First-principles data

We ran DFT-LDA on GaInSTe in R3m (remark: doubtful: it includes the strain energy of another functional's geometry) and found that its enthalpy of formation is -0.4 eV per atom.

We ran r2SCAN meta-GGA on BiAl₂Rb₂AsH₂ in Pm and found that its CBM effective mass is 0.15 mₑ.

We ran HSE06 hybrid DFT on PdCu2F5 in C2/m (remark: doubtful: the k-mesh, or the interpolation on it, may be too coarse) and found that its electronic DOS in a window of about ±0.2 eV centered on the Fermi energy is 0.039 states/eV per atom.

When Co₂VTa₃ in Fmm2 is calculated with r2SCAN meta-GGA, the lattice parameter a is 4.903 Å, the lattice parameter b is 8.468 Å, the length of lattice vector c is 8.457 Å, the calculated density is 13.46 g/cm³ and the mean NN distance is 2.520 Å.

When C₁₄H₉I in Pnma (P = 6 GPa) is calculated with r²SCAN+D4+SOC, the computed lowest direct band-gap energy E_dir is 2.446 eV.

When Mg₂BaP₂O₈ in P-3 (under biaxial strain of -3% in the (0001) plane) is calculated with DFT-LDA, the computed electronic band gap is 4.9 eV.

When NiZr₂GeSi in C2/m is calculated with DFT (PBEsol), the electronic DOS in a window of about ±0.2 eV centered on the Fermi energy is 0.586 states/eV per atom, the shear modulus (VRH average) is 78.28 GPa, the Hill-averaged Young's modulus is 202.1 GPa, the Hill-averaged Poisson ratio is 0.290, the longitudinal wave velocity of the polycrystalline aggregate is 6.125 km/s and the transverse acoustic velocity vT in polycrystalline form is 3.328 km/s.

When Li₄SrP₂ in Cmmm is calculated with vdW-DF3-opt1, the electronic DOS in a window of about ±0.2 eV centered on the Fermi energy is 0.112 states/eV per atom.

When MoZrSiC₃ in P3m1 is calculated with r2SCAN meta-GGA, the enthalpy of formation is 0.0 eV per atom.

We ran HSE06 hybrid DFT on CoTaSc in P4/nbm and found that its electronic DOS in a window of about ±0.4 eV centered on the Fermi energy is 0.769 states/eV per atom.

When Al₇PAs₆ in R3m (+2% biaxial strain in (0001), no Poisson relaxation) is calculated with DFT (PBEsol), the computed lowest direct band-gap energy E_dir is 1.595 eV.

When Cr₂FeS₄ in Fd-3m (+1% strain applied along the [001] axis) is calculated with PET-OMat-S (machine-learned potential), the average volume per atom is 18 A^3/atom. Experiment gives unstrained Cr2FeS4 (Fd-3m) a volume of 17.83 Å³/atom (diffraction).